DFT results

YCuSnS3 (P21/m) / r²SCAN / bulk over shear modulus 1.91 / longitudinal sound speed 4.01 km/s / transverse sound speed 2.23 km/s / mean sound speed 2.48 km/s / Debye temperature 263 K / minimum lattice thermal conductivity 0.60 W/(m K)
As₂Co₂La (P4/nmm, #129) / r²SCAN / volume 16.7 Å³/atom; vs experimental value: As2Co2La (I4/mmm): volume = 17.21 Å³/atom (298 K, diffraction)
Ni₅TiZn₄ (P4/mmm, #123) / r²SCAN / formation energy -0.28 eV/atom
Ag₃In₉Sr (C2/m, #12) / r²SCAN / mean Bader charge (Sr) 1.38 e / mean Bader charge (Ag) -0.34 e / mean Bader charge (In) -0.04 e
HfS₄Sn (C2/m, #12) / r2SCAN+rVV10 shifted to the HSE06 gap / refractive index at long wavelengths 2.75 / electronic permittivity 7.57 / refractive index at 589 nm 3.20 / birefringence at long wavelengths 0.383 / birefringence at 589 nm 0.876 / onset of direct absorption at 1 per μm 1.87 eV
Cl₄FeLiNa (Imma, #74) / r2SCAN+U shifted to the HSE06 gap / refractive index at long wavelengths 1.69 / electronic permittivity 2.85 / refractive index at 589 nm 1.71 / birefringence at long wavelengths 0.007 / birefringence at 589 nm 0.008 / Abbe number 39
Ge₂In₃IrY₃ (P6̄2m, #189) / r²SCAN / states at the Fermi level per eV per atom of its element (Y 4d) 0.42 / states at the Fermi level per eV per atom of its element (Ir 5d) 0.16 / states at the Fermi level per eV per atom of its element (In 5s) 0.011 / states at the Fermi level per eV per atom of its element (In 5p) 0.12 / states at the Fermi level per eV per atom of its element (Ge 4s) 0.012 / states at the Fermi level per eV per atom of its element (Ge 4p) 0.066
CaFe₂O₁₂Se₄ (P1, #1) / r2SCAN+U / electron density of states mass 22 m_e / effective density of conduction states at 300 K 2.6e+21 per cm³ / distance to the next conduction band of its spin 0.06 eV / hole mass 4.5 m_e / hole density of states mass 5.2 m_e / effective density of valence states at 300 K 3e+20 per cm³